Computed values

Task: estimate the DFT-PBE result for TiHfCN (R3m, No. 160) (+3% strain applied along the [0001] axis).
Answer: V/N 11.2 A^3/atom

Task: estimate the DFT-r2SCAN result for SiO2 (C2/c).
Answer: V/N 14.5 A^3/atom
Experimentally, it has a volume of 17.22 Å³/atom (diffraction).

Q: What does DFT-r2SCAN give for Hf2NbO6 (P-3m1, No. 164) (-3% equibiaxial strain in (0001))?
A: The V/N is 10.3 A^3/atom.

Q: What does DFT-PBEsol give for MgNiFe4O8 (R3m, No. 160) (-0.8% equibiaxial strain in (0001)) (remark: not the ground state; doubtful: the cells may be in different spin or electronic states, so their differences needn't come from the stated change)?
A: The V/N is 9.5 A^3/atom.

Task: estimate the PET-MAD-S 1.6 (machine-learned potential) result for Zr4VC5 (R-3m).
Answer: V/N 12.3 A^3/atom

Q: What does SevenNet-0 (machine-learned potential) give for SbO2 (Fm-3m)?
A: The V/N is 12.2 A^3/atom.
In experiments on SbO2 (Pna21), the volume is 12.83 Å³/atom (diffraction).

Q: What does DFT-PBE give for SnGeSi3 (R3m, No. 160) (+1% equibiaxial strain in (0001))?
A: The V/N is 24.5 A^3/atom.

Q: What does DFT-PBEsol give for NbWCN (P3m1, No. 156) (+1.5% equibiaxial strain in (0001))?
A: The V/N is 10.8 A^3/atom.

Q: What does PET-MAD-S 1.6 (machine-learned potential) give for PbSi6C7 (R3m, No. 160) (-1.5% equibiaxial strain in (0001))?
A: The V/N is 11.1 A^3/atom.

Task: estimate the DFT-PBEsol result for Mg2SnGeO6 (R3, No. 146) (-0.8% strain applied along the [1-100] axis).
Answer: V/N 10.5 A^3/atom

Q: What does rigid-ion Morse (force field) give for SnSiO4 (P2_1, No. 4) (-0.5% equibiaxial strain in (010)) (remark: doubtful: it relaxed to a cell whose proportions differ from the given one's by over 8%)?
A: The V/N is 14.4 A^3/atom.

Task: estimate the PET-OMat-S (machine-learned potential) result for NaAgCr2F8 (Immm).
Answer: V/N 14.5 A^3/atom